| Crystal | Space group | System | Theory | Remark | Result | observed |
|---|---|---|---|---|---|---|
| BaSrMgWO6 | F-43m | neutral Mg-on-W antisite, 40-atom cell, from the pure elements | GGA-PBE | doubtful | E$_{form}$ 8.66 eV | - |
| rock-salt lead monosulfide | - | (110)-oriented surface, 10.6 Å slab | GGA-PBE | - | E$_{vac}$ − E$_{VBM}$ 4.35 eV | PbS (Fm-3m): ionisation energy = 5 eV (photoemission threshold) |
| LiCaMg$_{2}$ | P4/mmm, No. 123 | - | GGA-PBEsol | doubtful: it includes the strain energy of another functional's geometry | formation energy from the elements -0.06 eV/atom | - |
| WMoS$_{2}$Se$_{2}$ | Pm, No. 6 | - | GGA-PBE | - | theoretical smallest direct gap 1.387 eV | WMoS2Se2 (alloy, P63/mmc): optical gap = 1.74 eV (nanostructure, UV-Vis absorbance) |
| NiFe | P-6m2 | (11-20) surface, 7.4 Å film | r²SCAN | - | net spin moment 1.81 Bohr magnetons per atom | - |
| TiSi (titanium monosilicide) | Cmmm, No. 65 | Nb-on-Ti substitution, +1.2% biaxial strain in the (100) plane, 1/16 doping | GGA-PBE | - | DOS near E$_{F}$ (about ±0.4 eV) 0.577 states/eV per atom | - |
| In3PSb2 | P3m1 | - | SCAN | - | DOS near E$_{F}$ (about ±0.4 eV) 0.063 states/eV per atom | - |
| YGa$_{2}$N$_{3}$ | P3m1, No. 156 | Mn-on-Ga substitution (site 2 of 2), sublattice concentration 1/8 | GGA-PBE | - | substitution energy E$_{sub}$ 1.14 eV | - |
| Y$_{2}$AlSnGe$_{2}$ | C2/m, No. 12 | (100)-oriented surface, 15.6 Å slab | GGA-PBE | - | DOS near E$_{F}$ (about ±0.2 eV) 0.460 states/eV per atom | - |
| HfZr$_{2}$CN$_{2}$ | Imm2, No. 44 | - | PET-MAD-S 1.6 (machine-learned potential) | without LO-TO splitting | top zone-centre optical mode 576 cm^-1 | - |
| Zn$_{2}$STe | P3m1, No. 156 | - | GGA-PBE | - | highest Gamma-point phonon wavenumber of the calculated cell 284.5 cm^-1 | - |
| r-boron nitride | R3m, No. 160 | - | r2SCAN+rVV10 | doubtful: it includes the strain energy of another functional's geometry | formation energy from the elements -1.45 eV/atom | formation enthalpy = -247.6 kJ/mol (r-BN (rhombohedral), 298 K, derived from measured w-BN to r-BN transformation enthalpy, transformation enthalpy calorimetry) |
| Si$_{2}$CGe | R3m, No. 160 | (11-20)-oriented surface, 10.0 Å slab | GGA-PBEsol | - | average nearest-neighbour interatomic distance 2.019 Å; vertical distance between the film's topmost and bottommost nuclei 10.21 Å; minimum nearest-neighbour distance 1.834 Å | - |
| PdSi (palladium monosilicide) | P2$_{1}$3, No. 198 | (001)-oriented surface, 4.9 Å slab | r²SCAN | - | work function 4.75 eV | - |
| MgSiAs$_{2}$ (magnesium silicon arsenide) | Pna2$_{1}$, No. 33 | - | GGA-PBE | - | volume per atom 24.2 Å³/atom | - |
| CoCuSi$_{4}$ | R-3m, No. 166 | (11-20)-oriented surface, 3.9 Å slab | GGA-PBE | - | average nearest-neighbour interatomic distance 2.330 Å; vertical distance between the film's topmost and bottommost nuclei 2.337 Å; minimum nearest-neighbour distance 2.301 Å | - |
| InTe (indium(II) telluride) | - | neutral Te-site vacancy in a sheet, in the tellurium-rich limit, using a cell of 36 atoms | r²SCAN | doubtful: it includes the strain energy of another functional's geometry | E$_{form}$ 2.26 eV | - |
| SnPtS$_{4}$ | C2/m, No. 12 | freestanding sheet, 2-layer | PBE+D3(BJ) | - | cleavage energy 0.37 J m-2 | - |
| AgBiAsI | P3m1 | - | PET-OMat-S (machine-learned potential) | - | volume per atom 29.8 Å³/atom | - |
| CuI (copper monoiodide) | P3m1, No. 156 | - | LDA | - | volume per atom 24.5 Å³/atom | CuI (F-43m): volume = 27.74 Å³/atom (diffraction) |
| HfTiSi$_{2}$ | - | film, in (010) orientation,, ~10 Å thick, indexed on the ordered crystal's axes, outermost Hf replaced by Nb | GGA-PBE | - | DOS near E$_{F}$ (about ±0.2 eV) 0.685 states/eV per atom; spin polarisation of the electronic states near the Fermi level -5.55 %; maximum spin magnetic moment on a single atom 0.120 μB | - |
| K$_{4}$NaCuSb$_{2}$ | R-3m, No. 166 | - | GGA-PBEsol | - | highest Gamma-point phonon wavenumber of the calculated cell 243.6 cm^-1 | - |
| GeSiO$_{4}$ | P2$_{1}$/c, No. 14 | (010)-oriented surface, 6.6 Å slab | GGA-PBE | - | E$_{vac}$ − E$_{VBM}$ 8.46 eV | - |
| Ti$_{4}$CN$_{3}$ | Pm-3m, No. 221 | - | GGA-PBE | - | DOS near E$_{F}$ (about ±0.4 eV) 0.375 states/eV per atom | - |
| Ce2O3 | P-3m1 | (0001) surface, 17.8 Å film | SevenNet-l3i5 (machine-learned potential) | - | γ$_{surf}$ 0.66 J m-2 | - |
| CoTi | - | film, in (110) orientation,, approx. thickness 8 Å, Zr instead of the outermost Ti | r²SCAN | - | DOS near E$_{F}$ (about ±0.2 eV) 0.665 states/eV per atom | - |
| TaNb$_{2}$VO$_{10}$ | Pm, No. 6 | N-on-O substitution (site 3 of 10), dopant: N, 10% | LDA | doubtful | c lattice constant 12.63 Å | - |
| CdHgSTe | P3m1, No. 156 | neutral S antisite on the Cd site, calculated in a cell of 36 atoms | HSE | - | total spin magnetic moment of the cell 2.01 μB; maximum spin magnetic moment on a single atom 0.461 μB | - |
| Cu$_{4}$ICl$_{3}$ | P-43m, No. 215 | - | GGA-PBEsol | - | volume per atom 20.4 Å³/atom | - |
| Pb$_{4}$Te$_{3}$Se | Pm-3m, No. 221 | - | GGA-PBE | - | volume per atom 34.2 Å³/atom | - |
| C (carbon) | R-3m, No. 166 | freestanding sheet, 1-layer | HSE | doubtful | work function 4.30 eV | C (graphene): work function = 4.92 eV (monolayer, single layer, CVD-grown, wet-transferred, KPFM) |
| CoNiGeSi | P21 | (100) surface, 9.0 Å film | PET-OMat-S (machine-learned potential) | - | γ$_{surf}$ 1.12 J m-2 | - |